molybdenum tribromide (#59) was studied in r2SCAN+rVV10, where its local spin moment on Mo equals 1.87 Bohr magnetons.

Within BEEF-vdW, FeAl (Pm-3m) (remark: in its own antiferromagnetic order) is found to have a net magnetization of 0.00 Bohr magnetons per atom.

Within vdW-DF3-opt2, Al₄W (#8) is found to have an E_f of -0.15 eV per atom.

Within rev-vdW-DF2, TiS3 (P21/m) is found to have a unit-cell parameter a of 4.973 angstrom, a unit-cell parameter b of 3.394 angstrom, a unit-cell edge length c of 8.790 angstrom and a unit cell parameter beta of 97.21 degrees. In experiments on it, a = 4.948, b = 3.379, c = 8.748 Å (single crystal, single-crystal X-ray diffraction, on the paper's own axes).

Within r2SCAN+D4, alpha-gallium nitride is found to have a highest Γ-point phonon frequency including LO-TO splitting of 747 1/cm. When it is measured, the zone-centre LO phonon is 741 cm⁻¹ (E1, Raman).

Within RPBE, pyrochlore neodymium zirconate is found to have a P-wave velocity of 6.56 km s⁻¹, a shear sound velocity of 3.70 km s⁻¹ and a Debye temperature (ΘD) of 502 K. Measurements on it find a Debye temperature of 514 K (pyrochlore, powder, calorimetric, heat capacity).

Within rev-vdW-DF2, SrMgF4 (P21) is found to have a unit-cell parameter a of 7.525 angstrom, a unit-cell parameter b of 16.983 angstrom, a unit-cell edge length c of 7.828 angstrom and a unit cell parameter beta of 104.95 degrees.

Within SCAN, A15 V3Ga (Pm-3n) is found to have a P-wave velocity of 5.87 km s⁻¹, a shear sound velocity of 3.16 km s⁻¹ and a Debye temperature (ΘD) of 438 K. As measured, it has a Debye temperature of 310 K (A15, calorimetric).

3R-copper indium oxide was studied in revPBE, where its calculated smallest direct band-gap energy Eg,dir equals 0.54 eV.

Within hybrid DFT (HSE06), strontium germanate (#221) is found to have a C33 of 333 GPa, a C44 of 162 GPa and a C66 of 162 GPa.

Within AM05, body-centered cubic barium is found to have a K0 of 9 GPa. Measurements on it find a bulk modulus of 10.3 GPa (bcc, 298 K, annealed).

Within vdW-DF3-opt2, face-centered cubic silver is found to have an isotropic modulus of rigidity of 30.9 GPa, a tensile modulus (isotropic) of 84.6 GPa, an isotropic transverse contraction ratio of 0.367, a C11 of 128 GPa, a C12 of 95.3 GPa and a C13 of 95.3 GPa. As measured, it has a shear modulus of 30.3 GPa (fcc), a Young's modulus of 81 GPa, a Poisson's ratio of 0.37 (fcc, annealed), a C11 of 120 GPa (fcc, single crystal, 298 K) and a C12 of 90.7 GPa (single crystal).

sodium peroxide (#189) was studied in rev-vdW-DF2, where its E_f equals -1.19 eV per atom. As measured, Na2O2 (P-62m) has a formation enthalpy of -510.9 kJ/mol (298 K).

weissbergite (TlSbS2) (P-1) was studied in HSEsol, where its calculated smallest direct band-gap energy Eg,dir equals 1.82 eV. Measurements on it find a smallest direct gap of 1.69 eV (300 K, reflectivity).

Within r2SCAN+rVV10, LuFe2O4 (R-3m) is found to have a unit-cell parameter a of 3.411 angstrom and a unit-cell edge length c of 24.845 angstrom. Experimentally, LuFe2O4 (R-3m) has a = 3.433, c = 25.227 Å (rhombohedral layered LuFe2O4, ceramic, hexagonal setting, X-ray diffraction).

MnWO4 (P2/c) was studied in BLYP, where its average volume per atom equals 12.0 Å^3/atom. In experiments on it, the volume is 11.50 Å³/atom (diffraction).

Within HSEsol, CrPdO₂ (#166) is found to have an E_f of -1.71 eV per atom.

Within DFT (PBEsol), Sr₂V₃O₁₈Se₅ (#62) is found to have an average volume per atom of 14.2 Å^3/atom. Experimentally, it has a volume of 14.57 Å³/atom (293 K, diffraction).

trimanganese silicide (#225) was studied in BLYP, where its net magnetization equals 0.25 Bohr magnetons per atom.

lawsonite (CaAl₂Si₂O₇(OH)₂·H₂O) (#63) was studied in BLYP, where its average volume per atom equals 9.4 Å^3/atom. Experiment gives it a volume of 8.88 Å³/atom (295 K, diffraction).

B2 nickel monoaluminide (#221) was studied in HSE06+D3, where its isotropic modulus of rigidity equals 96.1 GPa, its tensile modulus (isotropic) equals 247 GPa, its isotropic transverse contraction ratio equals 0.284, its C11 equals 264 GPa, its C12 equals 154 GPa and its C13 equals 154 GPa. In experiments on NiAl (Pm-3m), the shear modulus is 71.5 GPa (B2, 298 K), the Young's modulus is 188 GPa (polycrystal, 298 K), the Poisson's ratio is 0.318 (ultrasonic pulse-echo), the C11 is 211.5 GPa (B2) and the C12 is 135.4 GPa (single crystal).

Within PBE0, delafossite silver indium oxide (with r2SCAN cell and atomic positions) is found to have a calculated band gap of 2.32 eV. When it is measured, the band gap is 2.05 eV (3-layer polytype, powder, diffuse reflectance).

Li3Al2 (R-3m) was studied in HSE06+D3, where its unit-cell parameter a equals 4.325 angstrom and its unit-cell edge length c equals 13.669 angstrom. Experimentally, it has a = 4.482, c = 14.18 Å (powder X-ray diffraction).

Within r2SCAN-L, γ-CuI (F-43m) is found to have an average volume per atom of 27.7 Å^3/atom. Experiment gives it a volume of 27.74 Å³/atom (diffraction).

Within DFT (r2SCAN), In₅CoCe (#123) is found to have a local spin moment on Co of 1.08 Bohr magnetons.

Within vdW-DF-cx, cubic barium stannate is found to have a C33 of 285 GPa, a C44 of 96.4 GPa and a C66 of 96.4 GPa.

Within DFT (r2SCAN), AgTi₂ (#139) is found to have an E_f of -0.05 eV per atom. As measured, it has a formation enthalpy of -6.901 kJ/mol, or -0.02384 eV/atom (powder, direct synthesis calorimetry).

thallium vanadium sulfide (#217) was studied in HSE06+D3, where its calculated smallest direct band-gap energy Eg,dir equals 2.73 eV. When it is measured, the band gap is 1.76 eV (cubic, photoconductivity).

Within PBE0, tetragonal iron selenide (remark: in its own antiferromagnetic order) is found to have a net magnetization of 0.00 Bohr magnetons per atom.

Within r2SCANh, Fe₂Ge₃ (#116) is found to have an average volume per atom of 14.4 Å^3/atom.

Sc5Pb3 (P63/mcm) was studied in revPBE+D3, where its unit-cell parameter a equals 8.423 angstrom and its unit-cell edge length c equals 6.044 angstrom. As measured, it has a = 8.467, c = 6.158 Å (diffraction).

CrF2 (P21/c) was studied in DFT (r2SCAN), where its average volume per atom equals 13.0 Å^3/atom. As measured, it has a volume of 12.96 Å³/atom (diffraction).